Simulation summary

compound, space group, case, theory, remark, calculated bandgap energy [eV], observed
ordered Mg0.2Zn0.8S0.8Te0.2, Imm2, -, hybrid DFT (HSE06), -, 1.83, -
zircon-type ScVO4, I41/amd, -1.5% biaxial strain in the (110) plane, DFT (r2SCAN), -, 3.04, "unstrained ScVO4 (I41/amd): optical gap = 3.49 eV (77 K, lowest band of the luminescence excitation spectrum)"
Cd4S2SeTe, P-4m2, -, DFT-PBEsol, -, 0.45, -
CaCdCu4Mg4, P-1, -, DFT-PBEsol, -, 0.00, -
O2Sr, Pnma, -, DD-r2SCANH, -, 6.35, -
MgIn2S4, P63mc, -0.5% uniaxial strain along [1-100], r2SCAN+D3(BJ), -, 0.97, -
PbMg2Zn2SeTe4, Cm, on the lattice of HgMg2Zn2SeTe4, DFT-PBEsol, -, 0.65, -
CaZn2O3, P3m1, at 6 GPa, DFT-PBEsol, -, 1.22, -
Ga4Al2PSb5, P3m1, "+2.25% uniaxial strain along [1-100], other dimensions held", WC, -, 0.00, -
Ir2W, C2/m, -, vdW-DF-C09, -, 0.00, -
Br6Cs3Sb, Fm-3m, -, WC, -, 2.77, -
Sc2GeTe4, Fd-3m, -, GAM, -, 0.61, -
AlMn2S8V3, R-3m, on the lattice of Mn2Cr3AlS8, HISS, -, 2.15, -
SSc2Se2, C2/m, -, GW (G0W0 from r2SCAN), -, 1.99, -
BPdPt, P2/m, -, HISS, -, 0.00, -
21R-CSi, -, +4.5% shear strain between [1-100] and [0001], MS1, -, 2.03, "unstrained CSi (21R, R3m): band gap = 2.86 eV (exciton energy gap, at 4.2 or 6 K)"
Fe2Nb3V3, Fmmm, Fmmm order with 75% unlike pairs, DFT (r2SCAN), -, 0.00, -
Bi4La5Sb, I4/m, -, vdW-DF3-opt1, -, 0.00, -
ordered Mg0.5Hg0.25Zn0.25S, I-42m, +2.25% shear strain between [100] and [001], hybrid DFT (HSE06), -, 2.78, -
hexagonal InGaO3, P63/mmc, +1.12% shear strain between [11-20] and [0001], hybrid DFT (HSE06), -, 3.28, "unstrained InGaO3 (β-Ga2O3 type, C2/m): band gap = 3.3 eV (approximate)"
ordered Si0.5Sn0.5, P-3m1, "+2% uniaxial strain along [11-20], other dimensions held", GW (G0W0 from r2SCAN), doubtful, 0.55, -
BiCa2GaS5, Cmc2_1, at 6 GPa, PBE0-1/3, -, 3.57, -
InMn2O7Y, Imma, -, hybrid DFT (HSE06), -, 2.93, -
chalcopyrite AgInSe2, I-42d, +0.8% uniaxial strain along [001], B1WC, -, 0.86, "unstrained AgInSe2 (chalcopyrite, I-42d): band gap = 1.24 eV"